Simulation summary

## hexagonal Be2V in No. 194, using the Be2Mo cell parameters
HSE06 results
calculated band gap: 0.00 eV

## tetragonal yttrium orthovanadate in No. 141, (001)-plane biaxial strain: -3%
r2SCAN results
mean electronic relative permittivity: 4.060
long-wavelength refractive index (mean over directions): 2.015
birefringence (extraordinary less ordinary index): 0.178
experimental value: unstrained YVO4 (tetragonal, I41/amd): size of the birefringence 0.23 (single crystal, at 589 nm); unstrained YVO4 (zircon type, I41/amd): refractive index 1.98 (at 589 nm, synthetic)

## Ga3AlN4 in P3m1, +2.4% biaxial strain in the (0001) plane
DD-r2SCANH results
calculated band gap: 3.79 eV
experimental value: Al0.25Ga0.75N (alloy, amorphous): optical gap 4.1 eV (film, from transmission cutoff near 300 nm, UV-visible transmission)

## SrLi2GeS2Se2 in C2, -2% biaxial strain in the (001) plane
PBEsol results
calculated band gap: 1.45 eV

## tetragonal PtPd2 in No. 139
r2SCAN results
bulk modulus: 215 GPa

## rhombohedral Ba2PdCu in No. 160
PBEsol results
volume: 34.9 Å³ per atom

## orthorhombic In3AsS2 in No. 71
MS-PBEl results
formation energy: -0.29 eV per atom

## monoclinic Pt6Si3Ge in No. 12
PET-OMat-S (machine-learned potential) results
volume: 15.6 Å³ per atom

## V2Pt3Pd in Pmm2
OFR2 results
volume: 14.2 Å³ per atom

## tetragonal LaZnSi in No. 129
PBEsol results
volume: 22.0 Å³ per atom

## trigonal Ag2CuAl3 in No. 156
r2SCAN results
volume: 15.5 Å³ per atom

## rhombohedral RbBa2AgBr6 in No. 146
MACE-MPA-0 (machine-learned potential) results
bulk modulus: 16 GPa

## monoclinic SnPtS3Se in No. 6
r2SCAN+D3(BJ) results
volume: 21.7 Å³ per atom

## tetragonal Ti4CuZn in No. 123
HSE06 results
bulk modulus: 128 GPa

## YInGe2O7 in C2, +2% biaxial strain in the (001) plane
r2SCAN results
volume: 13.6 Å³ per atom

## cubic triiron tetraselenide in No. 227
HSE12 results
remark: not the ground state
calculated band gap: 0.00 eV
experimental value: Fe3Se4 (C2/m): band gap 0 eV (metallic, no gap)